Cr4GaAlC2 (P-6m2), -1% biaxial strain in the (0001) plane | PBE | lattice constant a 2.824 Å | lattice constant c 12.70 Å | density 6.222 g/cm³ | mean distance to the nearest neighbour 2.130 Å | shortest distance from Al to its first shell of neighbours 2.665 Å | longest distance from Al to its first shell of neighbours 2.824 Å
rhombohedral ordered Hf₀.₅Zr₀.₂₅Ti₀.₂₅O₂ (No. 160) | PBE | electron effective mass 2.69 electron masses
LaIr3GeSi (P6/mmm) | PBEsol | density of states within about 0.4 eV of the Fermi level 0.294 states/eV per atom
monoclinic ordered In₀.₇₅Al₀.₂₅N (No. 8) | GFN1-xTB (tight binding) | volume 16.1 Å³ per atom
rhombohedral ordered GeTe₀.₂₅Se₀.₇₅ (No. 160), at 2 GPa | PBEsol | lowest optical phonon at the zone centre (negative if imaginary) 47.35 cm⁻¹
trigonal ordered In₀.₂₅Ga₀.₇₅Sb (No. 156) | PBEsol | lowest optical phonon at the zone centre (negative if imaginary) 28.17 cm⁻¹
orthorhombic FeDyB₃C (No. 55) | PBE | volume 9.3 Å³ per atom
alpha-Si₃N₄, -1.5% uniaxial strain along [11-20], other dimensions held | GLLB-SC | theoretical smallest direct gap 7.743 eV; vs experiment: unstrained Si3N4 (P31c): optical gap 5.6 eV (powder, diffuse reflectance edge)